Calculated properties

Formula	Symmetry	System	lab value	Method	Calculated minimum direct band gap [eV]
Cd2 Te3 Zn1	I-4m2	-	-	GGA-PBE	0.659
GeSi2N4	P21/m	-	-	HSE06@PBE	5.370
ZrTiO4	Pmn21	(100) surface, 3.9 Å film	bulk ZrTiO4 (alloy, Pbcn): band gap 3.65 eV (diffuse reflectance at room temperature)	GGA-PBEsol	4.240
ordered Ge0.75Si0.25 (10-10) surface	P63mc	3.4 Å film, hydrogen-capped	-	HSE06@PBE	2.416
KScO2	R-3m	(11-20) surface, 8.0 Å film	-	GGA-PBEsol	2.545
Al1 Ga1 In1 P3 (010) surface	Cm	7.9 Å film	-	r2SCAN+D3(BJ)	1.900
Al2PAs	R3m	(11-20) surface, 3.9 Å film	-	HSE	2.953
Pb6 S5 Se1 (10-10) surface	P-3m1	3.7 Å film	-	GGA-PBE	1.033
chalcopyrite CuAlSe2 (110) surface	-	6.0 Å film	bulk CuAlSe2 (I-42d): band gap 2.61 eV (diffuse reflectance)	r2SCAN0	2.660
MgCd2Se3	P63mc	-	-	HSE06@PBE	1.791
Ga2 N1 P1 (11-20) surface	R3m	3.6 Å film	-	GGA-PBE	2.479
Li1 S2 Y1 (11-20) surface	R-3m	7.7 Å film	-	HSE06@PBE	3.382
Cu1 P2 (110) surface	P21/c	3.5 Å film	-	GGA-PBEsol	0.557
rock-salt SrSe	Fm-3m	-	smallest direct gap 4.47 eV (single crystal, optical spectra)	r²SCAN	3.235
2H-MoTe2	P63/mmc	nanosheet, 3 layers	bulk MoTe2 (P63/mmc): smallest direct gap 1.03 eV (room-temperature photoluminescence)	r²SCAN	1.107
HfTiO4	Pmn21	(100) surface, 3.9 Å film	-	HSEsol	5.896